First-principles data

HSE run on InGa2Se2S [Cm, monoclinic] finished: calculated band gap = 1.7 eV
HSE run on LiHgAs2O6 [R-3, rhombohedral] finished: calculated band gap = 3.5 eV
r²SCAN run on cubic perovskite SrTaO3 finished: calculated band gap = 0.0 eV
HSE run on Hg2CdBrF5 [P3m1] finished: calculated band gap = 1.6 eV
HSE run on Na2CoInH6 [Fm-3m, cubic] finished: calculated band gap = 0.6 eV
HSE run on TlCuTe [Pnma] finished: calculated band gap = 0.6 eV
r²SCAN run on Li2PdGe2 [I4_1/amd, tetragonal] finished: calculated band gap = 0.0 eV
HSE run on InGaTe5 [I-4, tetragonal] finished: calculated band gap = 1.5 eV
r²SCAN run on SrPbBr2F2 [P4mm, tetragonal] finished: calculated band gap = 3.8 eV
r²SCAN+rVV10 run on BiCdO2I [I4mm, tetragonal] finished: calculated band gap = 2.1 eV; vs lab value: BiCdO2I (alloy, I4/mmm): band gap 2.52 eV (nanostructure, optical absorption edge)
HSE06+D3 run on BiInTeSe2 [P6_3mc, hexagonal], without spin polarization finished: calculated band gap = 0.6 eV
an optimally tuned hybrid with spin-orbit coupling run on CdSiP2 [I-42d] finished: calculated band gap = 2.1 eV; vs lab value: band gap 2.2 eV (chalcopyrite, 298 K)
HSE run on antifluorite Rb2Se [Fm-3m] finished: calculated band gap = 2.7 eV
r²SCAN+D4 run on AuAlTe2 [I-42d, tetragonal] finished: calculated band gap = 0.8 eV
GW (G₀W₀@r²SCAN) run on NaNbOF4 [C2, monoclinic] finished: calculated band gap = 7.5 eV
HSE run on Sr2YVO6 [P2_1/c, monoclinic] finished: calculated band gap = 3.1 eV
r²SCAN+D4 run on ZrO(SO4) [Cmc2_1, orthorhombic] finished: calculated band gap = 4.5 eV
r²SCAN run on LiSbS2 [R-3m, rhombohedral] finished: calculated band gap = 1.2 eV
HSE run on Rb2AgInF6 [Fm-3m, cubic] finished: calculated band gap = 3.9 eV
HSE run on ScTaO4 [I-4m2, tetragonal] finished: calculated band gap = 4.3 eV
r²SCAN run on LaCo3Ni2 [P6/mmm, hexagonal] finished: calculated band gap = 0.0 eV
HSE06+D3 run on KAuTe [P6_3/mmc, hexagonal] finished: calculated band gap = 0.1 eV
GGA-PBEsol run on SrMgBiH [P-3m1, trigonal] finished: calculated band gap = 0.9 eV
r²SCAN+rVV10 run on NH4Na2I3 [Cm, monoclinic] finished: calculated band gap = 4.2 eV
evGW0 run on CsBr2Cl [Pmc2_1, orthorhombic] finished: calculated band gap = 4.9 eV
HSE run on KTeF5 [Cm, monoclinic] finished: calculated band gap = 6.8 eV
r²SCAN run on Sr7Cl2F12 [P-6, hexagonal] finished: calculated band gap = 7.2 eV
GW (G₀W₀@r²SCAN) run on Rb2MgCdI6 [Fm-3m, cubic], start: r²SCAN finished: calculated band gap = 2.4 eV
HSE06+D3 run on InGaS3 [Cmc21] finished: calculated band gap = 2.9 eV; vs lab value: InGaS3 (P61): band gap 2.73 eV (imaging spectroscopic ellipsometry)
HSE run on wurtzite-derived Zn2SbN3 finished: calculated band gap = 1.6 eV; vs lab value: Zn2SbN3 (alloy, P63mc): band gap 1.55 eV (film, 4.25 K, near-band-edge photoluminescence)
vdW-DF-cx run on Sc2SeSI2 [Pmm2, orthorhombic] finished: calculated band gap = 1.2 eV
HSE run on CaCdS2 [P4/mmm, tetragonal] finished: calculated band gap = 1.1 eV